formula & symmetry & case & theory & cell volume per atom [Å3/atom] & expt. \\
\hline
ZrCo$_{6}$Ge$_{3}$Si$_{3}$ & P$\bar{6}$m2, No. 187 & - & DFT-PBEsol & 12.3 & - \\
cubic Laves phase TaCo$_{2}$ & - & - & DFT-PBE & 12.7 & volume = 12.59 Å³/atom (diffraction) \\
CsLaZr2O6 & Amm2 & -2% uniaxial strain along [010] & SevenNet-l3i5 (machine-learned potential) & 15.1 & - \\
ordered Ge$_{0.5}$Sn$_{0.5}$O$_{2}$ & Cmmm, No. 65 & - & SevenNet-0 (machine-learned potential) & 11.1 & - \\
W & - & +1% biaxial strain in the (001) plane & DFT-PBE & 16.2 & unstrained W (Im-3m): volume = 15.85 Å³/atom (diffraction) \\
CsNa$_{7}$Ni$_{2}$O$_{6}$ & C2/m, No. 12 & - & PBE+U & 16.4 & - \\
Ga$_{6}$AsSb$_{5}$ & Cm, No. 8 & -0.5% biaxial strain in the (001) plane & DFT-PBEsol & 27.3 & - \\
TaGe & P6$_{3}$/mmc, No. 194 & - & MACE-MPA-0 (machine-learned potential) & 21.8 & - \\